Calculated properties

crystal, space group, lab value, method, atomic volume [Å^3/atom]
Ti8AgZn3, P4/mmm, -, DFT-r2SCAN, 16
CaRh₃Cu₂, "P6/mmm, no. 191", -, DFT-r2SCAN, 16
MgCoRhAl, "F-43m, no. 216", -, DFT-r2SCAN, 13
Rb₂NaAlSb₂, "Ibam, no. 72", -, r2SCAN+rVV10, 34
Cs₂Ti(IO₃)₆, "R-3, no. 148", "volume = 16.96 Å³/atom (296 K, diffraction)", DFT-r2SCAN, 17
Rb₂ThCl₈, "C2/m, no. 12", -, r2SCAN+rVV10, 33
Ta₂FePd, "P4/mmm, no. 123", -, DFT-r2SCAN, 15
ScPtSi3, Cmmm, -, DFT-r2SCAN, 17
Sc₂TaAg, "P4/mmm, no. 123", -, DFT-r2SCAN, 20
Fr₄O₅At, "I4, no. 79", -, r2SCAN+rVV10, 25
Nd₂NCl₃, "Pbcn, no. 60", -, DFT-r2SCAN, 24
Tl2AgAlCl6, P-3m1, -, r2SCAN+rVV10, 26
KSnI2Br, P21/m, -, r2SCAN+rVV10, 41
Hf₂GaN, "R-3m, no. 166", -, DFT-r2SCAN, 15
Cs3SrMg2H9, P-3m1, -, DFT-r2SCAN, 17
C₆H₃OP, "Pnma, no. 62", "volume = 14.24 Å³/atom (100 K, diffraction)", r2SCAN+rVV10, 13
Ca2Ir3PdSn4, P-4m2, -, DFT-r2SCAN, 22
ZnGaAl, "Amm2, no. 38", -, DFT-r2SCAN, 16
Heusler Ni₂HfAl, -, -, DFT-r2SCAN, 14
Ca6Au5Ge, Cmmm, -, DFT-r2SCAN, 24
Mg3Ni4As4, Immm, -, DFT-r2SCAN, 15
SrMgOsO6, P312, -, DFT-r2SCAN, 14
TiBiSb, Fmmm, -, DFT-r2SCAN, 23
RbP15, P-1, -, r2SCAN+rVV10, 24
CmHPo, P-6m2, -, DFT-r2SCAN, 22
NaGaF₄, "Pbcn, no. 60", -, DFT-r2SCAN, 12
Sc5In4, P63/mcm, -, DFT-r2SCAN, 23
Bi2O2ICl, P4mm, -, r2SCAN+rVV10, 22
Sc2CoSn2, Ibam, -, DFT-r2SCAN, 21
Li₂CdSnSe₄, "Pna2₁, no. 33", "volume = 25.80 Å³/atom (293 K, diffraction)", r2SCAN+rVV10, 26
Mg₃RhIn₄, "I4/mmm, no. 139", -, DFT-r2SCAN, 20
Ba₈CuAu₃, "R-3m, no. 166", -, r2SCAN+rVV10, 48